Computed values

[PET-OMat-S (machine-learned potential)] VTi2SiC4 (P3m1): lowest q = 0 optical phonon frequency ν_opt (minus sign if imaginary) = 108.2 1/cm
[HSE06+D3(BJ)] C₁₇H₁₅PO₄ (P1, triclinic): calculated minimum direct band gap = 3.928 eV
[rev-vdW-DF2] As₆GaSc₅ (P4/mmm, tetragonal) (remark: doubtful: it includes the strain energy of another functional's geometry): enthalpy of formation = -1.17 eV atom⁻¹
[LDA] Sr3TiFe2O9 (P4/mmm), +1.6% uniaxial strain along [110]: total magnetic moment per atom = 0.44 μ_B/atom
[r2SCAN] ordered Ge₀.₂Si₀.₈C (Cm, monoclinic), fixed SnSi₄C₅ cell: average nearest-neighbor distance = 1.928 Å, avg. NN distance at the Ge site (4 neighbors) = 2.006 Å
[HSE06] NaNiO₂ (P2/c, monoclinic): total magnetic moment per atom = 0.00 μ_B/atom
[PBEsol] O₄PbPt (P2/m, monoclinic): enthalpy of formation = -0.75 eV atom⁻¹
[PET-MAD-S 1.6 (machine-learned potential)] ordered Al₀.₂₅In₀.₂₅Ga₀.₅P₀.₂₅Sb₀.₇₅ (P1, triclinic): average volume per atom = 28.2 Å3/atom
[BEEF-vdW] Co₁₁Ir (P-62m, hexagonal): enthalpy of formation = 0.01 eV atom⁻¹
[HSE06] chalcostibite CuS₂Sb: calculated bandgap energy = 1.69 eV [experiment: optical gap = 1.4 eV (taken as an indirect edge, at an unstated temperature, by diffuse reflectance, on a powder)]
[r2SCAN] AuBaMg (P-62m, hexagonal): lattice constant a = 8.311 Å, unit cell dimension c = 4.437 Å, ρ = 6.731 g/cc, average nearest-neighbor distance = 3.128 Å, minimum distance from Mg to its nearest neighbors = 2.869 Å, maximum first-shell bond length around magnesium = 3.349 Å
[HSE06] Ni₇Rh (Fm-3m, cubic), biaxial ε_∥ = -0.8%, (001) plane: calculated bandgap energy = 0.00 eV
[TM] S₂Se₂SnTi (Cm, monoclinic), -0.8% [010] uniaxial strain: density of states within about 0.2 eV of the Fermi energy = 0.208 states/eV per atom
[HSE06] Au2SnSb (P4/mmm), -1.6% uniaxial strain along [110]: calculated bandgap energy = 0.00 eV
[r²SCAN+rVV10] Al₃Ni₂Ru (P-3m1, trigonal): density of states within about 0.2 eV of the Fermi energy = 0.487 states/eV per atom
[HSE06] Dy₂O₇Si₂ (C2/m, monoclinic): total magnetic moment per atom = 0.91 μ_B/atom
[GW (G₀W₀@PBEsol)] C2H8ClNOSi (P-1): calculated bandgap energy = 7.94 eV
[r2SCAN] Li2Al2SeS3 (P1), P1 order with 58% unlike pairs: hole effective mass (harmonic mean over directions) = 0.983 m₀, total-energy difference E − E(ordered C2) = 81.57 meV/atom
[SevenNet-0 (machine-learned potential)] LaGd2SnO (P4/mmm) (remark: not the ground state): enthalpy of formation = -1.59 eV atom⁻¹
[HSE06] TaVB4 (Pmma): average volume per atom = 8.4 Å3/atom
[HSE06] Ge₄PbSi₁₀Sn (Amm2, orthorhombic), biaxial ε_∥ = +0.75%, (010) plane: calculated minimum direct band gap = 0.967 eV
[PBEsol] Pb₂SnTe₄Zn (P4/mmm, tetragonal), under 1 GPa: average volume per atom = 29.9 Å3/atom
[PBEsol] BiCu₂LaO₂Te₂ (Cmm2, orthorhombic): average volume per atom = 19.3 Å3/atom
[PET-MAD-S 1.6 (machine-learned potential)] RuSn₂ (I4/mcm, tetragonal): G_VRH = 52.28 GPa, Hill Young's modulus E_H = 135.6 GPa, stiffness matrix element C11 = 202.2 GPa, stiffness matrix element C12 = 68.93 GPa, stiffness matrix element C13 = 78.26 GPa, stiffness matrix element C33 = 152.7 GPa